First-principles data

orthorhombic VNbAl2O8 (Pmma, orthorhombic) (-1.2% (001) biaxial strain) was studied in HSE, where its lattice constant a equals 5.735 Å, its lattice constant b equals 5.722 Å, its lattice constant c equals 8.347 Å, its density equals 3.951 g/cm³, its mean distance to the nearest neighbour equals 1.741 Å and its shortest distance from O to its first shell of neighbours equals 1.701 Å.

Within r²SCAN, Mg2Ni2Si3 (C2/m) (+2% uniaxial strain along [100]) is found to have a lattice constant a of 9.365 Å, a lattice constant b of 3.763 Å, a lattice constant c of 6.295 Å, a density of 4.222 g/cm³, a mean distance to the nearest neighbour of 2.387 Å and a shortest distance from Mg to its first shell of neighbours of 2.598 Å.

Within GGA-PBEsol, orthorhombic MnB (Cmcm, orthorhombic) (+3% (001) biaxial strain) is found to have a lattice constant a of 3.000 Å, a lattice constant b of 7.757 Å, a lattice constant c of 2.877 Å, a density of 6.523 g/cm³, a mean distance to the nearest neighbour of 1.974 Å and a shortest distance from B to its first shell of neighbours of 1.795 Å. Experiment gives MnB (Cmcm) a = 3.01, b = 7.639, c = 2.942 Å (single crystal, single-crystal X-ray diffraction, on the paper's own axes). Experiment gives unstrained MnB (Pnma) a density of 6.2 g/cm³ (288 K).

Within r2SCAN+D3(BJ), C6H22Br4N2Sn (P-1) (at 4 GPa) is found to have a lattice constant a of 6.256 Å, a lattice constant b of 7.303 Å, a lattice constant c of 7.690 Å, a density of 2.809 g/cm³, a mean distance to the nearest neighbour of 1.236 Å and a shortest distance from N to its first shell of neighbours of 1.031 Å.

Within r²SCAN, rhombohedral IrV3TiZr (R3m, rhombohedral) is found to have a lattice constant a of 5.086 Å, a lattice constant c of 12.61 Å, a density of 8.535 g/cm³ and a mean distance to the nearest neighbour of 2.690 Å.

Within r²SCAN, orthorhombic Zr2HfN (Cmc21, orthorhombic) (-3% (010) biaxial strain) is found to have a lattice constant a of 3.135 Å, a lattice constant b of 17.40 Å, a lattice constant c of 5.043 Å, a density of 9.054 g/cm³, a mean distance to the nearest neighbour of 2.218 Å and a shortest distance from N to its first shell of neighbours of 2.160 Å.

Within r²SCAN, hexagonal GaNi2Y (P63/mmc, hexagonal) (-3% (0001) biaxial strain) is found to have a lattice constant a of 3.986 Å, a lattice constant c of 9.143 Å, a density of 7.286 g/cm³, a mean distance to the nearest neighbour of 2.486 Å, a shortest distance from Ga to its first shell of neighbours of 2.367 Å and a longest distance from Ga to its first shell of neighbours of 2.367 Å.

Within HSE, rhombohedral Zn5Hg2S5Se2 (R3m, rhombohedral) (-0.8% (0001) biaxial strain) is found to have a lattice constant a of 3.952 Å, a lattice constant c of 69.14 Å, a density of 5.575 g/cm³, a mean distance to the nearest neighbour of 2.387 Å, a shortest distance from S to its first shell of neighbours of 2.335 Å and a longest distance from S to its first shell of neighbours of 2.528 Å.

orthorhombic ordered ZrTa0.5Nb0.5Ge (Immm, orthorhombic) (+2.4% (001) biaxial strain) was studied in r²SCAN, where its lattice constant a equals 3.939 Å, its lattice constant b equals 3.985 Å, its lattice constant c equals 14.74 Å, its density equals 8.635 g/cm³, its mean distance to the nearest neighbour equals 2.803 Å and its shortest distance from Zr to its first shell of neighbours equals 2.815 Å.

Zr3Pt2Si4 (C2/m) (+1.5% biaxial strain in the (010) plane) was studied in r²SCAN, where its lattice constant a equals 10.09 Å, its lattice constant b equals 3.984 Å, its lattice constant c equals 8.080 Å, its density equals 8.432 g/cm³, its mean distance to the nearest neighbour equals 2.516 Å and its shortest distance from Pt to its first shell of neighbours equals 2.350 Å.

Within r2SCAN+D3(BJ), TlGaSTe (P3m1) is found to have a lattice constant a of 4.001 Å, a lattice constant c of 16.66 Å, a density of 6.236 g/cm³, a mean distance to the nearest neighbour of 2.603 Å, a shortest distance from Tl to its first shell of neighbours of 2.602 Å and a longest distance from Tl to its first shell of neighbours of 2.841 Å.

Within r²SCAN, monoclinic NbVCN (C2/m, monoclinic) (at 12 GPa) is found to have a lattice constant a of 10.03 Å, a lattice constant b of 3.013 Å, a lattice constant c of 5.218 Å, a density of 7.270 g/cm³, a mean distance to the nearest neighbour of 2.052 Å and a shortest distance from Nb to its first shell of neighbours of 2.083 Å.